Formula & Space group & Method & Remark & Volume per atom [Å³/atom] & observed \\
\hline
BaFeRhP2 & I-4m2 & r2SCAN meta-GGA & - & 19 & - \\
PbGeO$_4$ & Pnc2 & BLYP+D3(BJ) & doubtful: it relaxed to a cell whose proportions differ from the given one's by over 8% & 12 & - \\
rock-salt AgBr & Fm-3m & PET-MAD-S 1.6 (machine-learned potential) & - & 24 & volume 24.07 Å³/atom (diffraction) \\
Mn$_3$Co & I4/mmm & MACE-MPA-0 (machine-learned potential) & - & 11 & - \\
Hf$_2$CuAuZn$_8$ & Immm & PET-OMAD-S (machine-learned potential) & - & 15 & - \\
LaYCrN4 & P21/m & GGA-PBEsol & - & 14 & - \\
AgCuF$_3$ & Pnma & SevenNet-l3i5 (machine-learned potential) & - & 13 & - \\
PdTl$_2$Br$_2$Cl$_4$ & I4/mmm & HSE06 hybrid DFT & - & 29 & - \\
Sn$_2$TeS$_6$ & P$\bar{3}$1m & r2SCAN+D3(BJ) & - & 24 & - \\
Co$_2$Cu$_5$Al & Pmm2 & r2SCAN meta-GGA & - & 12 & - \\
VMoF6 & R-3 & PET-OMat-S (machine-learned potential) & - & 15 & - \\
Sc$_4$BiTeS$_2$ & Pmmm & r2SCAN meta-GGA & - & 22 & - \\